| compound | space group | case | observed | functional | remark | result |
|---|---|---|---|---|---|---|
| B6P5N | Cm, No. 8 | +3% shear strain between [100] and [010] | - | GFN1-xTB (tight binding) | - | m_e* 0.72 m_0 |
| tetrataenite (NiFe) | - | -1.5% biaxial strain in the (100) plane | - | WC | - | calculated VBM–CBM gap 0.0 eV |
| zinc-blende GaSb | F-43m | +0.8% uniaxial strain along [001] | unstrained GaSb (sphalerite, F-43m): band gap 0.72 eV | GGA-PBE | - | calculated VBM–CBM gap 0.0 eV |
| La2RuAlO6 | P4/mmm | - | - | LAK | doubtful | magnetization M 0.1 μ_B/atom |
| VNbO4 | I-4m2, No. 119 | spins alternating (101) planes | - | HSEsol | - | calculated VBM–CBM gap 0.5 eV |
| Na6S5O | P31m | -0.5% biaxial strain in the (0001) plane | - | CHGNet 0.3.0 (machine-learned potential) | doubtful: it relaxed to a cell whose proportions differ from the given one's by over 8% | V/N 21 Å3/atom |
| SrBeTiPb2 | P4/nmm, No. 129 | +1.5% biaxial strain in the (001) plane, other dimensions held | - | GGA-PBE | - | DOS spin polarization near E_F -3.08 %; energy difference ΔE with respect to the unstrained lattice 3.176 meV atom⁻¹ |
| BaFeInF7 | C2/c | - | - | r²SCAN | - | largest on-site spin moment 3.690 Bohr magnetons |
| ZrSn3S8 | - | sheet, -1.2% biaxial strain in its plane | - | LDA | - | conduction band minimum below the vacuum level 6.1 eV |
| YSc4InN6 | Cm, No. 8 | -3% uniaxial strain along [010] | - | r²SCAN | - | hole conductivity effective mass (directional harmonic mean) 0.425 m_0; energy difference ΔE with respect to the unstrained lattice 11.87 meV atom⁻¹; σ_uniaxial (tensile > 0) -10.59 GPa |
| V4CoAs | P4/mcc, No. 124 | - | - | GGA-PBE | - | largest on-site spin moment 0.000 Bohr magnetons |
| InGa2B2N5 | I-4m2, No. 119 | - | - | PBE+D3(BJ) | - | calculated VBM–CBM gap 1.6 eV |
| Pb3SnTi2O9 | P4/mmm, No. 123 | - | - | PBE+U | - | lowest zone-centre optic mode frequency (negative when imaginary) -144.1 cm-1 |
| Sn5SiGe6 | P3m1 | -2% biaxial strain in the (11-20) plane | - | LDA | doubtful | energy difference ΔE with respect to the unstrained lattice 8.556 meV atom⁻¹ |
| Hf2Li | I4/mmm, No. 139 | on the lattice of Hf2Ag | - | GGA-PBEsol | - | D(E) averaged from about 0.2 eV below to about 0.2 eV above E_F 0.566 states/eV per atom; Fermi velocity averaged over the Fermi surface 3.898 10⁵ m/s |
| Hg2Zn5STe6 | R3m, No. 160 | - | - | Stillinger-Weber (force field) | without LO-TO splitting | highest Γ-point phonon frequency 389 cm-1 |
| Mg2OsH6 | Fm-3m, No. 225 | -1.5% biaxial strain in the (111) plane | - | GGA-PBEsol | - | energy difference ΔE with respect to the unstrained lattice 2.326 meV atom⁻¹; average in-plane normal stress (+ tensile, − compressive) -2.929 GPa |
| ZrSiO4 | Amm2, No. 38 | - | - | GGA-PBE | - | calculated smallest valence-to-conduction band gap at the same k-point 4.941 eV |
| CdSiCS | P3m1, No. 156 | - | - | r²SCAN | - | calculated VBM–CBM gap 1.0 eV |
| Ti2Ru4AgAl3 | P4mm, No. 99 | - | - | GGA-PBEsol | - | ρ_calc 8.069 g/cc; average nearest-neighbor distance 2.585 angstrom; a 3.039 angstrom; c 15.35 angstrom; mean bond length between the Ag site and its 14 nearest neighbours 2.942 angstrom |
| KNbO3 | Pm-3m, No. 221 | -2% biaxial strain in the (001) plane | unstrained KNbO3 (P4mm): volume 12.98 Å³/atom (diffraction) | GGA-PBE | - | V/N 13 Å3/atom |
| MgZnO2 | P3m1 | +3% uniaxial strain along [0001] | Mg0.5Zn0.5O (alloy): band gap 4.5 eV (film, metastable solid solution) | HSE06@PBE | - | calculated VBM–CBM gap 3.5 eV |
| rock-salt YN | Fm-3m | +0.8% biaxial strain in the (001) plane | unstrained YN (Fm-3m): volume 14.65 Å³/atom (diffraction) | GGA-PBEsol | - | V/N 14 Å3/atom |
| zinc-blende Si0.5Ge0.5 | F-43m, No. 216 | - | - | GW (G0W0@PBE) | - | calculated smallest valence-to-conduction band gap at the same k-point 2.138 eV |